monoclinic Al4P3As [No. 6] by vdW-DF-C09 (remark: doubtful: it includes the strain energy of another functional's geometry) -> energy relative to the Amm2 order -0.531 meV/atom
trigonal In4PSb3 [No. 156], +1.6% equibiaxial strain in (0001), other strain components zero by r2SCAN -> density of states within about 0.2 eV of the Fermi level 0.038 states/eV per atom
WGeSi [Cm], +2% uniaxial strain along [010] by SevenNet-0 (machine-learned potential) -> volume 14.7 Å³/atom
trigonal Hf3Nb3Al2C4 [No. 156], under 8 GPa pressure by PBEsol -> density of states within about 0.4 eV of the Fermi level 0.311 states/eV per atom
orthorhombic YNbO4 (yttrium orthoniobate) [No. 65] by rSCAN -> mean electron effective mass 0.86 m_e
trigonal ZrGeCl6 [No. 162] by r2SCAN (remark: doubtful: it includes the strain energy of another functional's geometry) -> formation energy -1.57 eV/atom
monoclinic Ga3Al3P2N4 [No. 8] by PBEsol -> mean electron effective mass 0.21 m_e
hexagonal TiWAlC [No. 186] by LDA -> density 8.688 g/cm³, mean distance to the nearest neighbour 2.251 Å
GeSe (germanium monoselenide), 2D sheet, +1.5% in-plane biaxial strain by PBE -> ionization energy 5.21 eV
IrRhAl2 [P4/mmm], +2% biaxial strain in the (001) plane by r2SCAN (remark: without LO-TO splitting) -> highest zone-center phonon frequency 417 cm-1
Janus SnSSe [No. 156] by PBE+D3(BJ) -> volume 24.0 Å³/atom
trigonal Sn3TiS4Se4 [No. 164] by vdW-DF -> mean electron effective mass 0.59 m_e
tetragonal ScCo6InN2 [No. 123] by PET-OMat-S (machine-learned potential) -> bulk modulus 172 GPa
monoclinic Ti2P2As3I3 [No. 8] by PBE+D3(BJ) -> volume 24.3 Å³/atom
trigonal Ga2AlAs3 [No. 156], uniaxial strain ε = +2% along [11-20] by LDA -> volume 22.8 Å³/atom
β-germanium(IV) nitride, ε_biax = +2.4% in the (0001) plane by PW91 -> mean electron effective mass 0.21 m_e
rhombohedral Ge3Si [No. 160], strained +1.2% in shear between [0001] and [11-20] by GFN1-xTB (tight binding) -> lowest optical phonon at the zone centre (negative if imaginary) 57.00 cm⁻¹
HfAlC2 [R-3m], +1% biaxial strain in the (0001) plane by LAK -> volume 11.4 Å³/atom
trigonal LaScO3 (lanthanum scandium oxide) [No. 156] by WC -> volume 13.6 Å³/atom; vs measured: LaScO3 (Pnma): volume 13.31 Å³/atom (diffraction)
monoclinic Al12As9SbP2 [No. 6], +2.4% equibiaxial strain in (010), other strain components zero by PBEsol -> calculated smallest direct gap 1.096 eV
tetragonal InTaO4 (indium orthotantalate) [No. 115] by PBE -> lowest optical phonon at the zone centre (negative if imaginary) -33.03 cm⁻¹
Ge8SSe7 [Pm], +1.5% biaxial strain in the (001) plane by rev-vdW-DF2 -> mean electron effective mass 0.26 m_e
rhombohedral Bi2InSbTe6 [No. 160], +2.4% equibiaxial strain in (0001), other strain components zero by PBE+D3(BJ) (remark: doubtful: the gap is so narrow that the bands may be crossed or inverted) -> calculated smallest direct gap 0.304 eV
Tl2ZnCl4 [P21] by PET-OMat-S (machine-learned potential) -> bulk modulus 8 GPa
monoclinic GeZr2O6 [No. 5] by PBE -> formation energy -2.69 eV/atom
Bi3AsSe6, sheet, +2.4% uniaxial strain along a shortest lattice vector by PBE (remark: doubtful) -> electron affinity 5.28 eV
monoclinic ScAlN2 [No. 8], uniaxial strain ε = +1.5% along [001] by r2SCAN -> volume 12.2 Å³/atom
LiMnO2 [Fddd], -1.5% biaxial strain in the (001) plane by PBEsol -> lattice constant a 7.777 Å, lattice constant b 7.837 Å, lattice constant c 9.364 Å, density 4.370 g/cm³, mean distance to the nearest neighbour 1.916 Å, shortest distance from O to its first shell of neighbours 1.887 Å; vs measured: unstrained LiMnO2 (orthorhombic, Pmmn): density 4.2 g/cm³
CoBr2 (cobalt dibromide), 2D sheet by MACE-MPA-0 (machine-learned potential) -> mean in-plane Young's modulus of the sheet 36.84 N/m
AlSb [F-43m] by PET-OMAD-S (machine-learned potential) -> volume 29.1 Å³/atom; vs measured: volume 28.86 Å³/atom (diffraction)
orthorhombic V2ZrSnH2 [No. 25] by PBE -> formation energy -0.07 eV/atom
orthorhombic Mn2V4Si5 [No. 72] by PBE -> formation energy -0.39 eV/atom